Simulation summary

Compound  Symmetry  System  observed  Method  Volume [Å³ per atom]
ScCsSe2O8  No. 164  -  -  r2SCAN  19
Ti7Te  Fm-3m  -  -  r2SCAN  17
Ta7Pt  No. 139  -  -  PBEsol  17
trirutile-type magnesium tantalate  -  +3% strain applied along the [110] axis  unstrained MgTa2O6 (P42/mnm): volume 11.38 Å³/atom (diffraction)  r2SCAN  12
C4OS5  Pc  -  volume 18.66 Å³/atom (294 K, diffraction)  rVV10  18
Zn3V2O8  R-3m  +1% biaxial strain in the (0001) plane  -  PBEsol  11
6H-silicon carbide  No. 186  -  volume 10.36 Å³/atom (6-layer polytype, diffraction)  PET-OMAD-S (machine-learned potential)  10
Ru4FeAl3  No. 123  -  -  PBEsol  13
defect chalcopyrite HgGa2Se4  I-4  -  -  r2SCAN  26
La2In2Ge  No. 63  -  -  r2SCAN  29
Ni12AlP3  P4/mmm  +1.6% biaxial strain in the (100) plane  -  HSE06  11
Ba6MoWO12  No. 148  biaxially strained by -1% in the (10-10) plane  -  HSE06  18
C18H10Br2N2O4  No. 14  -  volume 11.87 Å³/atom (293 K, diffraction)  r2SCAN+D3(BJ)  11
Cs2H2Te  C2/c  +2% biaxial strain in the (010) plane  -  PBEsol  34
Hf4BC3  No. 221  +1.6% strain applied along the [111] axis  -  PET-MAD-S 1.6 (machine-learned potential)  13
scandium tantalate  No. 88  P = 20 GPa  -  PBEsol  10
Mn6C2O  No. 136  -  -  MACE-MPA-0 (machine-learned potential)  14
Mo2AsP  No. 25  -  -  PBEsol  15
Ga6AlPSb6  No. 44  -  -  r2SCAN  27
Sc4CoCu2Ga  No. 166  biaxially strained by -2.4% in the (10-10) plane  -  PET-OMat-S (machine-learned potential)  17
TiCu2  No. 63  +0.75% strain applied along the [001] axis  -  PBEsol  13
calcium magnesium oxide  No. 59  -  -  HSE06  12
Lu3Si7  Cmmm  -  -  HSE06  18
rock-salt mercury oxide  -  P = 16 GPa  HgO (Imm2) at ambient pressure: volume 16.13 Å³/atom (diffraction)  AM05  13
FeW3  Fm-3m  -  -  PBEsol  15
WTi3O8  Immm  +2.4% biaxial strain in the (001) plane  -  MACE-MPA-0 (machine-learned potential)  12
Hg4Se3Te  No. 160  -  -  PET-MAD-S 1.6 (machine-learned potential)  31
Ta4TiPt3  No. 65  -  -  GAM  17
RhCu4Al5  No. 12  biaxially strained by +1.5% in the (010) plane  -  r2SCAN  14
ZrCo5  No. 191  -  -  r2SCAN  13
B5N3PAs  No. 44  -  -  r2SCAN  8
La4CoBiSb  Amm2  +3% uniaxial strain along [100]  -  r2SCAN+rVV10  30